We ran DFT-r2SCAN on Hf4AlC3 (P6_3/mmc) (+0.5% (11-20) biaxial strain) and found that its volume per atom is 14.6 Å³ per atom.
We ran DFT-r2SCAN on SnGa4S7 (Pc) and found that its volume per atom is 23.4 Å³ per atom. Experimentally, it has a volume of 22.91 Å³/atom (293 K, diffraction).
We ran MACE-MPA-0 (machine-learned potential) on Ag3PTe4 (P-43m) and found that its volume per atom is 31.5 Å³ per atom.
When Cu2SiSe3 (Cm) (Cm ordered phase) is calculated with PET-OMat-S (machine-learned potential), the volume per atom is 21.6 Å³ per atom.
We ran DFT-r2SCAN on Ag2CdSnTeS2Se (Cm) (uniaxial strain ∥ [010]: -1.2%) and found that its volume per atom is 27.4 Å³ per atom.
We ran DFT-PBEsol on Ca2RuPdZn (Imm2) and found that its volume per atom is 20.1 Å³ per atom.
We ran DFT (LDA) on ordered In0.5Ga0.5Se (P4_2/m) and found that its volume per atom is 32.7 Å³ per atom.
We ran DFT-PBEsol on CrAu2Ni (I-4m2) (uniaxial strain ∥ [110]: -1.2%) and found that its volume per atom is 14.4 Å³ per atom.
When ZrIr6Al (P4/mmm) (uniaxial strain ∥ [001]: -1%) is calculated with r²SCAN+SOC, the volume per atom is 14.8 Å³ per atom.
We ran DFT-r2SCAN on AgIn2F7 (R-3m) and found that its volume per atom is 13.3 Å³ per atom.
We ran DFT (LDA) on CsTlF2 (Amm2) and found that its volume per atom is 22.9 Å³ per atom.
When K2LiGaF6 (Fm-3m) (P = 7.5 GPa) is calculated with DFT-r2SCAN, the volume per atom is 11.2 Å³ per atom.
We ran DFT-r2SCAN on Ga2Al3AsSb4 (Cm) (uniaxial strain ∥ [010]: +2%) and found that its volume per atom is 28.2 Å³ per atom.
When CdGeTeO6 (P-31m) (-1% (0001) biaxial strain) is calculated with r²SCAN+D3(BJ), the volume per atom is 12.2 Å³ per atom.
When ordered Al0.5Ga0.5N (P3m1) is calculated with DFT-PBEsol, the volume per atom is 10.9 Å³ per atom.
When Ir2Pd2CoNi3Si4 (Fmm2) is calculated with DFT-PBEsol, the volume per atom is 12.2 Å³ per atom.
When Co2Pd2Pt (I4mm) is calculated with PET-OMat-S (machine-learned potential), the volume per atom is 13.7 Å³ per atom.
We ran MACE-MPA-0 (machine-learned potential) on Ti3Pd13 (P-6m2) and found that its volume per atom is 15.2 Å³ per atom.
We ran SevenNet-l3i5 (machine-learned potential) on Os2BC (P-6m2) and found that its volume per atom is 10.4 Å³ per atom.
When Ta4RhSn (I422) is calculated with DFT (LDA), the volume per atom is 17.5 Å³ per atom.
We ran MACE-MPA-0 (machine-learned potential) on LuAgP2 (P4/nmm) and found that its volume per atom is 17.9 Å³ per atom.
When Pt2In3 (P-3m1) is calculated with PET-OMat-S (machine-learned potential), the volume per atom is 20.8 Å³ per atom.
We ran DFT-PBEsol on gamma-tungsten oxide (W18O49) (+0.75% (001) biaxial strain) and found that its volume per atom is 13.3 Å³ per atom. As measured, unstrained W18O49 (P2/m) has a volume of 13.16 Å³/atom (diffraction).
We ran DFT-HSE06 on TaVGe (Imma) and found that its volume per atom is 14.9 Å³ per atom.